First-principles data

Compound	Space group	Case	Method	Remark	Result	expt.
VSnS4 (vanadium tin sulfide)	No. 10	-	DFT-LDA	-	volume 18.7 Å³ per atom	-
ordered Hf0.5Zr0.5N	No. 187	-	GGA-PBEsol	-	formation energy -1.89 eV per atom	-
Sn4SSeTe2	Pm	-	GLLB-SC	-	hole mass (harmonic mean over directions) 0.213 m_e	-
In2AlGaP2As2	No. 6	periodic 3/3 multilayer	MS2	-	hole mass (harmonic mean over directions) 0.154 m_e	-
In3AlPNSb2	No. 25	periodic 2/2 multilayer	GGA-PBEsol	-	density 5.486 g/cm³; mean distance to the nearest neighbour 2.434 Å; lattice constant a 3.926 Å; lattice constant b 4.259 Å; lattice constant c 23.89 Å; mean distance from N to its 2 nearest neighbours 2.150 Å	-
In2AlGaN4 (indium aluminum gallium nitride)	No. 8	periodic 1/1 multilayer	GGA-PBEsol	-	volume 13.1 Å³ per atom	-
WTe2 (tungsten telluride)	-	2D form, 180°-twisted bilayer, Te-on-W stacking	rev-vdW-DF2	-	ionization potential 4.91 eV	-
Al3Ga3P4As2	No. 8	periodic 2/2 multilayer	GGA-PBEsol	-	density 3.700 g/cm³; mean distance to the nearest neighbour 2.375 Å; lattice constant a 20.22 Å; lattice constant b 3.904 Å; lattice constant c 12.82 Å; β of the conventional cell 90.00 °	-
W4S4Se3Te	No. 6	-	PET-OMAD-S+D3(BJ) (machine-learned potential)	-	shear modulus (Hill average) 51.04 GPa; Young's modulus (Hill average) 126.0 GPa; highest zone-centre vibration of the computed cell 419.3 cm⁻¹; Poisson's ratio (Hill average) 0.234	-
IrNiCu2 intermetallic	No. 156	-	GGA-PBE	-	net magnetic moment 0.21 μB per atom	-
AlInGa2Sb4	P-4m2	1 + 1 superlattice	PET-OMat-S (machine-learned potential)	-	volume 31.6 Å³ per atom	-
Li2BaSi (lithium barium silicide)	No. 59	-	r2SCAN meta-GGA	doubtful: it includes the strain energy of another functional's geometry	formation energy -0.33 eV per atom	-
ordered MoS1.5Se0.5	No. 156	-	GW (G₀W₀@PBE)	doubtful	theoretical band gap 1.13 eV	MoS1.5Se0.5 (alloy, P63/mmc): optical gap = 1.79 eV (1 layer, photoluminescence)
MgSn2Br6 (magnesium tin bromide)	No. 162	-	SCAN	doubtful: it includes the strain energy of another functional's geometry	formation energy -1.13 eV per atom	-
CoBr2	-	sheet, two layers, parallel, Br over Co	vdW-DF2	-	net magnetic moment 1.00 μB per atom	-
InGaSeTe	-	sheet	rev-vdW-DF2	-	formation energy -0.30 eV per atom	-